| crystal | space group | system | method | remark | result | experiment |
|---|---|---|---|---|---|---|
| zinc-blende SiGe | F-43m | +3.6% biaxial strain in the (110) plane, other dimensions held | PBE | - | calculated electronic band gap 0.2 eV | Si0.5Ge0.5 (alloy, amorphous): optical gap = 1.45 eV (film, hydrogenated a-Si,Ge:H, about 50 at.% Ge, glow discharge, Tauc plot) |
| TiS2 | P-3m1 | - | WC | - | DOS within ~0.2 eV of EF 0.192 states/eV per atom; average electron speed at the Fermi level 3.462 10⁵ m/s | - |
| Fe3AuAlB7 | Pm | - | PET-OMat-S (machine-learned potential) | - | lowest zone-center optical phonon frequency (negative if imaginary) 49.19 1/cm | - |
| ordered WS₀.₅Se₁.₅ | Pmm2, #25 | - | optB88-vdW | - | volume 21 Å³/atom | - |
| YAlPAs | R3m | - | PBE | - | average electron effective mass 0.17 m0 | - |
| InAl₂P₃ | Pmm2, #25 | +2% [010] uniaxial strain | GFN1-xTB (tight binding) | - | volume 23 Å³/atom | - |
| FeNiB₂ | Pmn2₁, #31 | -0.75% [100] uniaxial strain | PBE | - | lattice parameter a 3.049 angstrom; unit-cell edge length b 5.229 angstrom; unit-cell parameter c 3.967 angstrom; mass per unit volume 7.150 g cm⁻³; average nearest-neighbor distance 1.965 angstrom; shortest Ni–X distance (X in the first shell) 2.141 angstrom | - |
| hexagonal La₂O₃ | - | biaxially strained by -1.5% in the (0001) plane | PBEsol | - | static dielectric constant 25 | unstrained La2O3 (hexagonal, P-3m1): static permittivity = 30 |
| chalcopyrite CuGaS₂ | I4̄2d, #122 | relaxed from the Cc phase | r2SCAN | - | ΔHf -0.7 eV atom⁻¹ | - |
| ZrSnO₄ | P3̄m1, #164 | - | LDA | - | volume 13 Å³/atom | - |
| InAlBN₃ | Cmcm, #63 | - | LDA | doubtful: it includes the strain energy of another functional's geometry | ΔHf -0.6 eV atom⁻¹ | - |
| cubic NaTaO₃ | - | +4.5% shear deformation between [110] and [001] | LDA | - | elastic strain energy 6.006 meV atom⁻¹; σ_shear 3.539 GPa | - |
| In2PAs | P-4m2 | +2% biaxial strain in the (110) plane | GFN1-xTB (tight binding) | - | lowest zone-center optical phonon frequency (negative if imaginary) 37.38 1/cm | - |
| 2H-AgCoO2 | P63/mmc | - | HSE06 | doubtful: the step to a band edge, which was taken from another method's bands, may not hold here | calculated electronic band gap 2.6 eV | - |
| ordered Cd₀.₈Hg₀.₂S | Imm2, #44 | biaxially strained by +1% in the (001) plane | PET-MAD-S 1.6+D3(BJ) (machine-learned potential) | - | volume 25 Å³/atom | - |
| ordered Sc₀.₅In₀.₅N | R3̄m, #166 | biaxially strained by -2.4% in the (0001) plane | PBEsol | - | calculated direct band gap 2.615 eV | - |
| Ni₄TiGeO₈ | F4̄3m, #216 | biaxially strained by +2.25% in the (111) plane | r2SCAN | - | maximum local spin moment 1.645 μB | - |
| ZrPCl | P3m1, #156 | biaxially strained by +2.4% in the (0001) plane | HSE06 | - | calculated direct band gap 2.635 eV | - |
| ScN | P6̄m2, #187 | - | PET-OMat-S+D3(BJ) (machine-learned potential) | - | volume 12 Å³/atom | ScN (Fm-3m): volume = 11.46 Å³/atom (diffraction) |
| zinc-blende CdO | - | - | MACE-MPA-0 (machine-learned potential) | - | volume 17 Å³/atom | CdO (Fm-3m): volume = 12.94 Å³/atom (diffraction) |
| TiSiC₂ | R3m, #160 | - | PBEsol | without LO-TO splitting | top zone-centre optical mode 753 1/cm | - |
| Ga3AsP2O12 | C2 | - | PBEsol | - | lowest zone-center optical phonon frequency (negative if imaginary) 47.50 1/cm; average high-frequency dielectric constant 2.886; mean long-wavelength refractive index 1.699 | - |
| ordered ZnS₀.₅Te₀.₅ | P3m1, #156 | - | PBEsol | - | volume 23 Å³/atom | - |
| AuCrO₂ | R3̄m, #166 | lattice fixed to that of AgCrO₂ | WC | - | magnetic moment per atom 0.8 μB/atom | - |